Calculated properties

Within PW91, Ga5AlN6 (space group P31m) is found to have a computed min. direct gap of 2.144 eV. Within PBE, the (100) surface of Ga3PAs2 (space group Imm2) (7.9 Å film) is found to have an electron affinity (EA) of 4.02 eV. Within PBEsol, a film with its surfaces parallel to the (100) planes of LaFeSi (film thickness ~8 Å, plane indexed on the ordered lattice, Y replacing the outermost La atoms) is found to have an E_vac − E_F of 3.33 eV. An ultrathin sheet of WMoSe4 (space group Cm) (2L) was studied in LDA (remark: doubtful), where its VBM depth below vacuum equals 5.34 eV. Within HSE06@PBE, the (010) surface of Ge5STe4 (space group Cm) (6.1 Å film) is found to have an electron affinity (EA) of 4.08 eV. Within PBEsol, L12 Ni3Fe (space group Pm-3m) is found to have a mean density of states in a window of roughly ±0.2 eV centred on E_F of 0.710 states/eV per atom, an average electron speed at the Fermi level of 3.388 10⁵ m/s, a degree of spin polarisation around E_F of -58.72 % and a largest on-site spin moment of 2.863 μB. When it is measured, the ordered moment is 2.97 μB (for Fe, neutron diffraction). Within rev-vdW-DF2, a Sb-for-Sn substitution (Sb(Sn)) (next to 3 S and 3 Se) in Sn2PtS5Se (space group P3m1) (12.5% Sb-doped) is found to have a unit-cell parameter a of 3.677 Å, a c-axis lattice parameter of 16.93 Å, an average distance from the impurity site to the 6 nearest atoms of 2.697 Å and a change in average atomic volume of 0.683 %. the GaBN2(11-20) surface (space group P3m1) (4.3-Å-thick slab) was studied in LDA, where its electron affinity (EA) equals 4.08 eV. Within PBE, the (101) facet of rutile (titanium dioxide) (7.5-Å-thick slab) is found to have a VBM depth below vacuum of 6.48 eV. Experiment gives TiO2 (P42/mnm) an ionisation energy of 7.67 eV (single crystal, (110) face, UPS work function plus XPS valence-band edge). Within LDA, an ultrathin sheet of MnBi2Se2Te2 (space group R-3m) (2L) is found to have a VBM depth below vacuum of 5.13 eV. An ultrathin sheet of CrBr2Cl was studied in PW91, where its VBM depth below vacuum equals 6.46 eV. Within PBE, the (11-20) surface of CrMoCN (space group P3m1) (8.4 Å film) (remark: doubtful) is found to have a mean nearest-neighbour (NN) spacing of 1.988 Å, a film thickness (nucleus to nucleus) of 6.942 Å and a minimum atomic pair distance r_min of 1.860 Å. Within LDA, In5P4As (space group I-4m2) (remark: doubtful: it includes the strain energy of another functional's geometry) is found to have a formation energy per atom of -0.19 eV atom⁻¹. Within optB88-vdW, HfS3 (space group P21/m) is found to have a computed band gap E_g of 1.02 eV. Experiment gives it an optical gap of 2.8 eV (ZrSe3 type, optical absorption). Mg2CdPbF8 (space group I4/mmm) was studied in PBE (remark: doubtful: it includes the strain energy of another functional's geometry), where its mixing enthalpy with respect to P4/mmm MgCdF4 and P4/mmm MgPbF4 equals 11.35 meV per atom. the Nb4CoSi(101) surface (space group P4/mcc) (3.9-Å-thick slab) was studied in AM05, where its computed band gap E_g equals 0.00 eV. Measurements on bulk Nb4CoSi (P4/mcc) find a band gap of 0 eV (a metal, no gap). TaZrN (space group P31m) was studied in TPSS, where its mean density of states in a window of roughly ±0.4 eV centred on E_F equals 0.448 states/eV per atom. Within PBEsol, VSiC2 (space group R3m) is found to have a mean density of states in a window of roughly ±0.2 eV centred on E_F of 0.525 states/eV per atom and an average electron speed at the Fermi level of 2.610 10⁵ m/s. A Zn-for-Al substitution (Zn(Al)) (site 2 of 3) in D023 zirconium trialuminide (3.33% Zn-doped) was studied in r²SCAN, where its mean density of states in a window of roughly ±0.4 eV centred on E_F equals 0.258 states/eV per atom. AlGa2PAs2 (space group P1) was studied in PET-MAD-S 1.6 (machine-learned potential), where its longitudinal wave speed c_L in a polycrystal equals 5.385 km/s, its transverse sound velocity v_t of the polycrystalline aggregate equals 3.119 km/s and its θ_D from elastic constants equals 367.8 K. Mg2HfGeO6 (space group Cm) was studied in MACE-MPA-0 (machine-learned potential) (remark: doubtful: it relaxed to a cell whose proportions differ from the given one's by over 8%), where its VRH shear modulus G equals 42.96 GPa, its VRH-averaged elastic modulus E equals 115.2 GPa, its highest Γ-point phonon frequency of the simulation cell equals 727.6 1/cm, its mixing enthalpy with respect to C2/m MgGeO3 and C2/m MgHfO3 equals 36.00 meV per atom, its VRH Poisson's ratio equals 0.342 and its longitudinal wave speed c_L in a polycrystal equals 5.690 km/s. Within r²SCAN, the (110) surface of L10 PdAu (space group P4/mmm) (8.0 Å film) is found to have a computed band gap E_g of 0.00 eV. Within LDA, the (100) surface of AlSnN2Br (space group I-4m2) (3.7 Å film) (remark: doubtful: it includes the strain energy of another functional's geometry) is found to have a surface energy σ of 0.51 J m-2. The (100) facet of ZrGeO4 (zirconium germanate) (space group C2/m) (16.9-Å-thick slab) was studied in PBEsol, where its VBM depth below vacuum equals 6.76 eV. Within PBEsol, N substituting for O (3-fold site) in fergusonite YNbO4 (space group C2/c) (6.25% N) is found to have a unit-cell parameter a of 7.061 Å, a lattice constant b of 10.93 Å, a c-axis lattice parameter of 5.078 Å, an average distance from the dopant site to its nearest neighbor of 1.908 Å and a change in average atomic volume of 0.787 %. Sc2Ge2SeS4 (space group P3m1) was studied in rev-vdW-DF2, where its formation energy per atom equals -1.20 eV atom⁻¹. Within PBE+D3(BJ), the (010) facet of mohite (dicopper tin trisulfide) (5.8-Å-thick slab) is found to have a VBM depth below vacuum of 4.92 eV. In the lab, Cu2SnS3 (Cc) shows an ionisation energy of 5.18 eV (powder, photoemission yield spectroscopy). A Nb-for-Zr substitution (Nb(Zr)) in Hf2Zr2C3N (space group C2/m) (with 25% niobium and +0.8% equibiaxial strain parallel to (10-10) in the ordered crystal's frame) was studied in r²SCAN, where its mean density of states in a window of roughly ±0.4 eV centred on E_F equals 0.233 states/eV per atom. Ag2AlGaTe4 (space group I-4) was studied in PBEsol, where its direction-averaged hole mass m_h (harmonic mean) equals 0.158 m0 and its mixing enthalpy with respect to I-42d AgAlTe2 and I-42d AgGaTe2 equals 0.935 meV per atom. Within PBE, the (11-20) surface of ScIn2GaO6 (space group P-6m2) (3.4 Å film) is found to have a VBM depth below vacuum of 6.28 eV. the In2GaP3(010) surface (space group Imm2) (18.2-Å-thick slab) was studied in MACE-MPA-0+D3(BJ) (machine-learned potential), where its surface energy σ equals 0.85 J m-2. Within PBEsol, Te (tellurium) (space group Cmmm) is found to have a computed band gap E_g of 0.00 eV. In the lab, Te (P3121) shows a band gap of 0.33 eV (0 K).